DFT results

## tetragonal Na2La2Si3O10 (I4/mmm, no. 139)
r²SCAN results
density: 5.162 g/cm³
mean distance to the nearest neighbour: 1.892 Å
lattice constant a: 3.527 Å
lattice constant c: 29.37 Å
mean distance from the Si site to its first shell of neighbours: 1.780 Å

## hexagonal VWSe4 (P-6m2, no. 187)
PBE+D3(BJ) results
density: 7.776 g/cm³
mean distance to the nearest neighbour: 2.508 Å
lattice constant a: 3.296 Å
lattice constant c: 12.50 Å
mean distance from the V site to its 6 nearest neighbours: 2.480 Å

## A15 V3Pt, biaxially strained by +3% in the (110) plane
PBE results
density: 10.03 g/cm³
mean distance to the nearest neighbour: 2.480 Å
shortest distance from Pt to its first shell of neighbours: 2.659 Å
longest distance from Pt to its first shell of neighbours: 2.751 Å
strain normal to the (110) plane: -2.488 %

## monoclinic Ca3Ti2SnO9 (Cm, no. 8)
PBE results
density: 3.989 g/cm³
mean distance to the nearest neighbour: 1.990 Å
lattice constant a: 10.69 Å
lattice constant b: 5.393 Å
lattice constant c: 7.017 Å
β of the conventional cell: 99.79 °

## hexagonal hafnium monocarbide (HfC) (P63mc, no. 186)
r²SCAN results
density: 10.16 g/cm³
mean distance to the nearest neighbour: 2.152 Å
lattice constant a: 3.640 Å
lattice constant c: 10.85 Å
mean distance from the Hf site to its 4 nearest neighbours: 2.170 Å
experiment: HfC (rocksalt, Fm-3m): density = 12.3 g/cm³ (298 K)

## CsCl-type AlRu
PBEsol results
density: 8.037 g/cm³
mean distance to the nearest neighbour: 2.581 Å
lattice constant a: 2.980 Å
mean distance from the Al site to its 8 nearest neighbours: 2.581 Å
experiment: density = 7.95 g/cm³ (B2), a = 2.992 Å (diffraction)

## BaNiO3-type barium zirconium selenide
PBE results
density: 5.304 g/cm³
mean distance to the nearest neighbour: 2.882 Å
lattice constant a: 7.233 Å
lattice constant c: 6.432 Å
mean distance from the Se site to its 2 nearest neighbours: 2.698 Å

## orthorhombic Cr4GaAlB4 (Cmmm, no. 65)
PBEsol results
density: 6.236 g/cm³
mean distance to the nearest neighbour: 2.008 Å
lattice constant a: 2.907 Å
lattice constant b: 10.94 Å
lattice constant c: 5.825 Å
mean distance from the Cr site to its 6 nearest neighbours: 2.157 Å

## orthorhombic gallium(III) antimonide (GaSb) (Pmmn, no. 59)
PBE results
density: 6.572 g/cm³
mean distance to the nearest neighbour: 2.886 Å
lattice constant a: 4.064 Å
lattice constant c: 4.173 Å
mean distance from the Ga site to its 6 nearest neighbours: 2.920 Å
experiment: GaSb (F-43m): density = 5.61 g/cm³ (300 K)

## magnesia (MgO)
PBEsol results
density: 3.575 g/cm³
mean distance to the nearest neighbour: 2.107 Å
lattice constant a: 4.215 Å
mean distance from the Mg site to its 6 nearest neighbours: 2.107 Å
experiment: density = 3.6 g/cm³ (periclase, cubic), a = 4.212 Å (periclase)

## orthorhombic TiVO4 (Cmmm, no. 65)
PBEsol results
density: 4.498 g/cm³
mean distance to the nearest neighbour: 1.918 Å
lattice constant a: 6.437 Å
lattice constant b: 6.498 Å
lattice constant c: 2.874 Å
mean distance from the V site to its 6 nearest neighbours: 1.917 Å

## orthorhombic OsPBi (Pmn21, no. 31)
PBE results
density: 12.12 g/cm³
mean distance to the nearest neighbour: 2.471 Å
lattice constant a: 3.164 Å
lattice constant b: 5.763 Å
lattice constant c: 6.465 Å
mean distance from the Bi site to its 4 nearest neighbours: 2.817 Å

## orthorhombic CdB4Ga (Pmmm, no. 47)
r²SCAN results
density: 5.997 g/cm³
mean distance to the nearest neighbour: 2.048 Å
lattice constant a: 3.109 Å
lattice constant b: 3.713 Å
lattice constant c: 5.405 Å
mean distance from the Ga site to its 12 nearest neighbours: 2.577 Å

## SrPCl (I4mm)
PBEsol results
density: 2.998 g/cm³
mean distance to the nearest neighbour: 2.502 Å
lattice constant a: 4.185 Å
lattice constant c: 9.741 Å
mean distance from the Sr site to its 5 nearest neighbours: 3.047 Å

## rock-salt AlAs (Fm-3m), +1.5% biaxial strain in the (001) plane
PBEsol results
density: 4.565 g/cm³
mean distance to the nearest neighbour: 2.609 Å
shortest distance from As to its first shell of neighbours: 2.609 Å
longest distance from As to its first shell of neighbours: 2.665 Å
strain normal to the (001) plane: -0.613 %
experiment: unstrained AlAs (zincblende, F-43m): density = 3.76 g/cm³ (calculated from lattice parameter)

## cubic tungsten triselenide (WSe3) (Pm-3m, no. 221)
PBE results
density: 5.796 g/cm³
mean distance to the nearest neighbour: 2.470 Å
lattice constant a: 4.940 Å
mean distance from the Se site to its 2 nearest neighbours: 2.470 Å

## trigonal InGa2N2As (P3m1, no. 156)
PBEsol results
density: 6.112 g/cm³
mean distance to the nearest neighbour: 2.041 Å
lattice constant a: 3.555 Å
lattice constant c: 8.867 Å
mean distance from the N site to its 4 nearest neighbours: 2.094 Å

## cubic perovskite potassium magnesium trifluoride (Pm-3m, no. 221), biaxially strained by +1% in the (110) plane
PBE results
density: 2.977 g/cm³
mean distance to the nearest neighbour: 2.194 Å
shortest distance from Mg to its first shell of neighbours: 2.027 Å
longest distance from Mg to its first shell of neighbours: 2.043 Å
strain normal to the (110) plane: -0.595 %
experiment: unstrained KMgF3 (cubic perovskite, Pm-3m): density = 3.188 g/cm³ (293 K, X-ray density)

## monoclinic WTiV2S8 (C2/m, no. 12)
PBE results
density: 4.439 g/cm³
mean distance to the nearest neighbour: 2.338 Å
lattice constant a: 11.67 Å
lattice constant b: 6.520 Å
lattice constant c: 5.802 Å
β of the conventional cell: 90.37 °

## cubic AuCd3 (Pm-3m, no. 221)
PBEsol results
density: 11.54 g/cm³
mean distance to the nearest neighbour: 3.007 Å
lattice constant a: 4.252 Å
mean distance from the Cd site to its 12 nearest neighbours: 3.007 Å
experiment: AuCd3 (Cu3P type, P63cm): density = 10.88 g/cm³ (X-ray density, X-ray diffraction)

## trigonal Ga5AlP6 (P3m1, no. 156)
PBEsol results
density: 3.854 g/cm³
mean distance to the nearest neighbour: 2.354 Å
lattice constant a: 3.837 Å
lattice constant c: 18.97 Å
mean distance from the P site to its 4 nearest neighbours: 2.357 Å

## orthorhombic LaHfNO2 (Imma, no. 74)
r²SCAN results
density: 8.687 g/cm³
mean distance to the nearest neighbour: 2.151 Å
lattice constant a: 5.747 Å
lattice constant b: 8.348 Å
lattice constant c: 5.792 Å
shortest distance from Hf to another atom: 2.085 Å

## hexagonal InB7P8 (P-6m2, no. 187)
PBE+D3(BJ) results
density: 2.732 g/cm³
mean distance to the nearest neighbour: 1.900 Å
lattice constant a: 6.678 Å
lattice constant c: 6.900 Å
mean distance from the In site to its 3 nearest neighbours: 2.212 Å

## trigonal In3SbAs2 (P3m1, no. 156)
PBEsol results
density: 5.619 g/cm³
mean distance to the nearest neighbour: 2.665 Å
lattice constant a: 4.410 Å
lattice constant c: 10.81 Å
mean distance from the In site to its 4 nearest neighbours: 2.703 Å